hybrid DFT (HSE06) run on BeZn3Te3S [R3m] finished: calculated energy gap = 2.14 eV
DFT-PBEsol run on Ni₄PdFe [#12] finished: atomic volume = 11.3 Å³ per atom
hybrid DFT (HSE06) run on Zn₄Mg₄S₇Se [#156] finished: calculated minimum direct band gap = 3.136 eV
DFT-PBEsol run on Co₂Zr₅SiGe₃ [#156] finished: density of electronic states g(E) within roughly 0.4 eV on either side of the Fermi level = 0.718 states/eV per atom, spin polarisation in the vicinity of the Fermi level = -10.29 %, max. atomic spin moment m_s = 0.828 μB
rev-vdW-DF2 run on TiHfSe₂Te₂ [#12], on the lattice of HfSnSe2Te2 (remark: doubtful: the average over energy may be far from the value at the Fermi level itself, and can even change the other way) finished: density of electronic states g(E) within roughly 0.2 eV on either side of the Fermi level = 0.409 states/eV per atom
EAM (force field) run on Al₅CoTaTi₃ [#99] (remark: doubtful: it relaxed to a cell whose proportions differ from the given one's by over 8%) finished: C11 = 178.7 GPa, C12 = 39.50 GPa, C13 = 65.64 GPa, C33 = 91.11 GPa, C44 = 32.75 GPa
DFT-PBEsol run on Ga₃PAsSb [#156] finished: atomic volume = 23.7 Å³ per atom
hybrid DFT (HSE06) run on CdSbS₂Cl [#12] finished: atomic volume = 24.7 Å³ per atom [lab value: CdSbS2Cl (Pnma): volume 23.80 Å³/atom (293 K, diffraction)]